Computed values

| Compound | Symmetry | System | Functional | Remark | Result | experimental value |
|---|---|---|---|---|---|---|
| BN | No. 187 | at 1.5 GPa | GW (G0W0 from PBE) | - | theoretical smallest direct gap 6.100 eV | BN (hexagonal (layered), P63/mmc): smallest direct gap = 6.42 eV (film, 300 K, photocurrent excitation spectroscopy) |
| SnAlAu₂ | No. 187 | [0001] axis strained by -2.25%, remaining dimensions unchanged | PET-OMat-S (machine-learned potential) | - | wavenumber of the lowest-lying optical phonon at the Brillouin zone centre (negative if imaginary) 41.66 1/cm | - |
| ScLaO₃ | No. 12 | - | r2SCAN | - | average volume per atom 16.3 Å^3/atom | ScLaO3 (Pnma): volume = 13.31 Å³/atom (diffraction) |
| ordered WVSe₀.₅Te₃.₅ | No. 6 | - | rev-vdW-DF2 | - | formation energy from the elements -0.24 eV/atom | - |
| Ru₄HfSrSi₄ | No. 12 | - | RPBE | - | DOS near E_F (about ±0.2 eV) 0.487 states/eV per atom | - |
| BiSb₃S₃Te₃ | No. 160 | - | PET-OMat-S+D3(BJ) (machine-learned potential) | - | G_VRH 13.90 GPa; modulus of elasticity (Hill average) 36.39 GPa; ν_H 0.309 | - |
| ordered In₀.₈Ga₀.₂As₀.₄Sb₀.₆ | No. 160 | under biaxial strain of +3% in the (001) plane | PBE | - | (001) out-of-plane strain -1.675 % | - |
| alpha-Rh₂O₃ | - | under biaxial strain of +3% in the (0001) plane | PW91 | doubtful: the gap is so narrow that the bands may be inverted | harmonic average of the effective mass of holes over crystal directions 1.983 m0 | - |
| PtFeSb | No. 189 | - | PBE | - | density 12.06 g/cc; average nearest-neighbor distance 2.682 angstrom; unit-cell edge length a 7.656 angstrom; cell length c 3.032 angstrom; average distance from the Sb site to its first coordination shell 2.728 angstrom | - |
| ordered Ge₀.₂₅Si₀.₇₅O₂ | No. 5 | - | rigid-ion Morse (force field) | - | average volume per atom 14.5 Å^3/atom | - |
| HgS | No. 186 | under biaxial strain of +2.25% in the (0001) plane | PBEsol | without LO-TO splitting | top zone-centre optical mode 274 1/cm | unstrained HgS (P3121): highest zone-centre phonon = 342 cm⁻¹ (Raman and infrared spectroscopy) |
| CoFeMn₂ | No. 99 | under biaxial strain of +0.75% in the (110) plane | PBE | - | DOS near E_F (about ±0.2 eV) 0.929 states/eV per atom; ⟨v_F⟩ 1.926 10⁵ m/s; spin polarization near E_F 55.28 %; largest atomic spin magnetic moment 2.637 μB; energy relative to the unstrained structure 1.262 meV per atom; mean in-plane stress (negative in compression) 2.631 GPa | - |